Computed values

r2SCAN run on Cs2NaIrCl6 (Fm-3m, No. 225), uniaxial [110] strain of +1.6% (remark: without LO-TO splitting) finished: highest zone-center phonon frequency = 325 cm⁻¹
BEEF-vdW run on MgPt3Se8 (R-3m, No. 166) finished: lowest optical phonon at the zone centre (negative if imaginary) = 51.89 cm⁻¹
r²SCAN+SOC run on YZrIr2Al (I-4m2, No. 119), uniaxial [001] strain of +1.2% finished: density of states within about 0.2 eV of the Fermi level = 0.633 states/eV per atom, energy relative to the unstrained cell = 1.212 meV/atom, uniaxial stress, positive in tension = 1.663 GPa
HISS run on zinc blende indium(III) antimonide (F-43m, No. 216) finished: calculated band gap = 0.54 eV [measured: band gap = 0.17 eV (zinc blende, 300 K, FTIR transmittance)]